Calculated properties

formula	symmetry	system	observed	functional	remark	result
MgRhRuSi	#216	-	-	SevenNet-l3i5 (machine-learned potential)	-	longitudinal speed of sound in a polycrystal 5.684 km/s; transverse speed of sound in a polycrystal 2.507 km/s; elastic Debye temperature 353.6 K
HfTa2NbC4	Pmm2	-	-	HSE12	-	density of states within about 0.4 eV of the Fermi level 0.253 states/eV per atom
FeGa2Ni5(100) surface	#139	slab thickness = 9.2 Å	-	DFT-PBEsol	-	surface energy 2.0 J/m²
hexagonal PdTe	-	ruthenium on the palladium site (RuPd), 1 in every 16 substituted	-	DFT-r2SCAN	-	density of states within about 0.4 eV of the Fermi level 0.543 states/eV per atom
NaSO2	P2/c	-	volume 15.05 Å³/atom (diffraction)	DFT-PBEsol	-	volume 15 Å³ per atom
Cu2HgSnS2Te2	C2	neutral Cu interstitial, 32-atom cell	-	DFT-HSE06	doubtful: the average over energy may be far from the value at the Fermi level itself, and can even change the other way	density of states within about 0.4 eV of the Fermi level 0.113 states/eV per atom
Ti3Pd4	R-3	-	-	DFT-PBEsol	-	density of states within about 0.4 eV of the Fermi level 1.086 states/eV per atom
Al2C2Hf3Ta	#156	-	-	TASK	-	density of states within about 0.4 eV of the Fermi level 0.283 states/eV per atom
Ca4CoNi3O4	#69	-	-	HISS	-	magnetic moment 0.1 μB per atom
MnCu6Ga	Amm2	Cd substituting for Ga, 1 in 4	-	DFT-PBEsol	-	density of states within about 0.4 eV of the Fermi level 0.412 states/eV per atom; net spin moment of the cell 0.074 μB; largest spin moment on one atom 3.650 μB
AlGa2N2P	#186	mercury on the gallium site (HgGa) (3-fold site), x_Hg = 25%	-	DFT-r2SCAN	-	density of states within about 0.4 eV of the Fermi level 0.169 states/eV per atom
Ca2MgSr2(110) surface	#139	slab thickness = 11.7 Å	-	DFT-HSE06	-	density of states within about 0.2 eV of the Fermi level 0.837 states/eV per atom
BZr2(11-20) surface	#160	slab thickness = 7.9 Å	-	DFT-PBEsol	doubtful: the cells may differ in a second way, such as a distortion that only some of them made, so their differences needn't come from the stated change	work function 3.3 eV
NaLi4NBr2	R-3m	-	-	DFT-PBEsol	-	bulk modulus 34 GPa
Mo2NbV6(100) surface	#12	slab thickness = 9.1 Å	-	rev-vdW-DF2	-	density of states within about 0.2 eV of the Fermi level 1.188 states/eV per atom
In4GaAs2Sb3	I-4m2	-	-	PET-MAD-S 1.6 (machine-learned potential)	-	formation energy -0.3 eV per atom
Co5Mn6Ni	#71	-	-	DFT-r2SCAN	-	density of states within about 0.4 eV of the Fermi level 0.703 states/eV per atom; spin polarisation near the Fermi level 70.10 %; largest spin moment on one atom 3.225 μB
PtZn7	#225	gold on the platinum site (AuPt), 1 in every 4 substituted	-	optB88-vdW	doubtful: it includes the strain energy of another functional's geometry	substitution energy 1.0 eV
double perovskite AgAuCl6Cs2(100) surface	#139	slab thickness = 3.6 Å	-	DFT-r2SCAN	-	surface energy 0.2 J/m²
Cu3Ir(10-10) surface	#194	slab thickness = 4.5 Å	-	optB88-vdW	doubtful: it includes the strain energy of another functional's geometry	surface energy 1.5 J/m²
Ag3Ca2In2(001) surface	#12	slab thickness = 19.6 Å	-	SCAN+rVV10	-	work function 4.0 eV
Co7Ga2La3	#12	-	-	DFT-PBEsol	-	lattice constant a 8.999 Å; lattice constant b 5.196 Å; lattice constant c 8.282 Å
ordered In0.25Al0.75P0.75As0.25	#25	neutral vacant phosphorus site (VP) (site 3 of 3), relative to the pure elements, supercell of 64 atoms	-	r2SCAN+D4	-	formation energy 4.9 eV
Co2Fe(10-10) surface	#164	slab thickness = 10.2 Å	-	DFT-r2SCAN	-	density of states within about 0.2 eV of the Fermi level 0.692 states/eV per atom; spin polarisation near the Fermi level -60.22 %; largest spin moment on one atom 3.189 μB